First-principles data

crystal	space group	functional	remark	result	experiment
ThIr	Cmcm	r2SCAN	-	theoretical band gap 0.0 eV	band gap = 0 eV (a metal, no gap)
CrB-type ThRh	-	r2SCAN+rVV10	-	calculated density 12.16 g cm⁻³; decomposition energy ΔEd (compound minus competing phases) -149 meV/atom; cohesive energy 7.10 eV/atom; DOS at the Fermi level 0.57 per eV per atom	-
Hf1 O8 Te3	Ia3̄, cubic	PBE0	-	theoretical band gap 6.0 eV	-
SrAl2S4	Cccm	r2SCAN	-	volume 24 Å³ per atom	-
Ag2 Cl6 Hf1	P3̄1m, trigonal	r2SCAN+rVV10	-	ΔHf -1.5 eV/atom	-
BAs, doped with 10^18.78 cm⁻³ Be, grown at 900 °C with anion share 0.2	-	HSE (25% exact exchange, 33% in cubic BN) defect energies in mass action	in holes, at the solubility limit	log10 of the doping limit in cm⁻³ 19.06	-
Ni3 Sc1	Pm3̄m, cubic	r2SCAN	-	calculated density 7.41 g cm⁻³; decomposition energy ΔEd (compound minus competing phases) 38 meV/atom; cohesive energy 4.86 eV/atom; DOS at the Fermi level 0.72 per eV per atom	-
recoiling mercury atom in −1.72%-strained GaP	-	PBEsol Born-Oppenheimer dynamics	-	atomic displacement threshold energy (Ed) 6.77 eV	-
SnS, doped with 10^18.82 cm⁻³ Li, grown at 350 °C with anion share 1	-	r2SCAN	-	log10 of the free hole concentration p in cm⁻³ 19.64; dopant chemical potential relative to saturation -0.312 eV	-
β-cesium tin bromide	-	r2SCAN+rVV10	-	volume 38 Å³ per atom	-
lanthanum indate	Imma, orthorhombic	r2SCAN	-	shear modulus 55.3 GPa; modulus of elasticity in tension 148 GPa	-
sodium molybdate	I4̄2d, tetragonal	r2SCAN	-	ΔHf -2.2 eV/atom	Na2MoO4 (Fd-3m): formation enthalpy = -2.28 eV/atom (298 K)